Gd3(BO3)2F3 in C2/c by DFT-r2SCAN -> gap slope with pressure 43.9 meV/GPa, calculated gap slope with log volume -5.89 eV, calculated least direct gap slope with log volume -6.11 eV, log moment slope with log volume 0.01, hydrostatic bulk modulus 134 GPa
LaCuTeS in No. 166 by r²SCAN+rVV10 -> gap slope with pressure 2.3 meV/GPa, calculated gap slope with log volume -0.15 eV, calculated least direct gap slope with log volume -0.22 eV, hydrostatic bulk modulus 63.0 GPa
Ba$_{2}$InAlO$_{5}$ in No. 194 by DFT-r2SCAN -> gap slope with pressure -4.5 meV/GPa, calculated gap slope with log volume 0.49 eV, calculated least direct gap slope with log volume 0.49 eV, hydrostatic bulk modulus 108 GPa
CH$_{5}$FO$_{4}$PSc in No. 19 by r²SCAN+rVV10 -> gap slope with pressure 38.7 meV/GPa, calculated gap slope with log volume -0.89 eV, calculated least direct gap slope with log volume -0.89 eV, hydrostatic bulk modulus 23.1 GPa
Ba$_{2}$ScO$_{3}$F in No. 107 by DFT-r2SCAN -> gap slope with pressure -9.8 meV/GPa, calculated gap slope with log volume 0.93 eV, calculated least direct gap slope with log volume 1.54 eV, hydrostatic bulk modulus 94.4 GPa
RbLiCrO4 in P63 by DFT-r2SCAN -> gap slope with pressure 9.5 meV/GPa, calculated gap slope with log volume -0.31 eV, calculated least direct gap slope with log volume -0.36 eV, hydrostatic bulk modulus 32.2 GPa
BaSnSiS$_{4}$ in No. 11 by r²SCAN+rVV10 -> gap slope with pressure -334 meV/GPa, calculated gap slope with log volume 6.34 eV, calculated least direct gap slope with log volume 6.53 eV, hydrostatic bulk modulus 19.0 GPa
V$_{3}$AsTe$_{3}$ in No. 176 by DFT-r2SCAN -> gap slope with pressure 33.4 meV/GPa, calculated gap slope with log volume -1.42 eV, calculated least direct gap slope with log volume -1.84 eV, log moment slope with log volume 0.90, hydrostatic bulk modulus 42.6 GPa
copper(I) bromide (CuBr) in No. 194 by DFT-r2SCAN -> gap slope with pressure 27.2 meV/GPa, calculated gap slope with log volume -0.60 eV, calculated least direct gap slope with log volume -0.60 eV, hydrostatic bulk modulus 21.9 GPa [experimental value: CuBr (zincblende, F-43m): bulk modulus 39 GPa]
ZnSnAsP in No. 160 by DFT-r2SCAN -> gap slope with pressure 49.1 meV/GPa, calculated gap slope with log volume -3.03 eV, calculated least direct gap slope with log volume -3.03 eV, hydrostatic bulk modulus 61.8 GPa
sodium hexanitrorhodate(III) (Na$_{3}$Rh(NO$_{2}$)$_{6}$) in No. 166 by DFT-r2SCAN -> gap slope with pressure -22.1 meV/GPa, calculated gap slope with log volume 0.82 eV, calculated least direct gap slope with log volume 0.79 eV, hydrostatic bulk modulus 37.2 GPa
BaSrYNbO6 in F-43m by DFT-r2SCAN -> gap slope with pressure 15.8 meV/GPa, calculated gap slope with log volume -2.36 eV, calculated least direct gap slope with log volume -2.36 eV, hydrostatic bulk modulus 150 GPa
Sr2LaF8 in Immm by DFT-r2SCAN -> gap slope with pressure -22.1 meV/GPa, calculated gap slope with log volume 1.63 eV, calculated least direct gap slope with log volume 1.73 eV, log moment slope with log volume 0.04, hydrostatic bulk modulus 73.7 GPa
La$_{2}$SiO$_{4}$(CN$_{2}$) in No. 2 by DFT-r2SCAN -> gap slope with pressure 21.3 meV/GPa, calculated gap slope with log volume -1.71 eV, calculated least direct gap slope with log volume -1.72 eV, hydrostatic bulk modulus 80.3 GPa
Tm2Ti2O7 in Fd-3m by DFT-r2SCAN (remark: 4f levels left out) -> gap slope with pressure 4.8 meV/GPa, calculated gap slope with log volume -1.02 eV, calculated least direct gap slope with log volume -0.48 eV, hydrostatic bulk modulus 212 GPa
tin disulfide (SnS$_{2}$) in No. 166 by r²SCAN+rVV10 -> gap slope with pressure -165 meV/GPa, calculated gap slope with log volume 4.12 eV, calculated least direct gap slope with log volume 3.89 eV, hydrostatic bulk modulus 25.0 GPa [experimental value: SnS2 (berndtite, P-3m1): bulk modulus 29 GPa (single crystal, isothermal, linear P-V fit to 5 GPa, static compression)]
CaHf2WO8 in Cmmm by DFT-r2SCAN -> gap slope with pressure 14.8 meV/GPa, calculated gap slope with log volume -2.88 eV, calculated least direct gap slope with log volume -3.79 eV, hydrostatic bulk modulus 195 GPa
SrGa2Ge2O8 in P21/c by DFT-r2SCAN -> gap slope with pressure 20.2 meV/GPa, calculated gap slope with log volume -1.40 eV, calculated least direct gap slope with log volume -1.40 eV, hydrostatic bulk modulus 69.1 GPa
CaIrF$_{6}$ in No. 225 by DFT-r2SCAN -> gap slope with pressure -16.3 meV/GPa, calculated gap slope with log volume 1.01 eV, calculated least direct gap slope with log volume 0.99 eV, log moment slope with log volume 0.03, hydrostatic bulk modulus 62.1 GPa
mercury tungstate (HgWO$_{4}$) in No. 15 by DFT-r2SCAN -> gap slope with pressure -38.2 meV/GPa, calculated gap slope with log volume 2.41 eV, calculated least direct gap slope with log volume 1.76 eV, hydrostatic bulk modulus 63.1 GPa [experimental value: bulk modulus 72.7 GPa (powder, high-pressure X-ray diffraction to 16 GPa)]
NaIn(IO$_{3}$)$_{4}$ in No. 14 by r²SCAN+rVV10 -> gap slope with pressure 15.4 meV/GPa, calculated gap slope with log volume -0.62 eV, calculated least direct gap slope with log volume -0.45 eV, hydrostatic bulk modulus 40.5 GPa
Y$_{3}$MoO$_{6}$ in No. 148 by r²SCAN+U -> gap slope with pressure 5.6 meV/GPa, calculated gap slope with log volume -0.89 eV, calculated least direct gap slope with log volume -1.00 eV, log moment slope with log volume 0.12, hydrostatic bulk modulus 159 GPa
K3Mo2Br9 in P63/m by r²SCAN+U+rVV10 -> gap slope with pressure -93.8 meV/GPa, calculated gap slope with log volume 1.38 eV, calculated least direct gap slope with log volume 1.38 eV, log moment slope with log volume 0.12, hydrostatic bulk modulus 14.8 GPa
C9H10BrNO4S in P-1 by r²SCAN+rVV10 -> gap slope with pressure -167 meV/GPa, calculated gap slope with log volume 1.97 eV, calculated least direct gap slope with log volume 1.65 eV, hydrostatic bulk modulus 11.8 GPa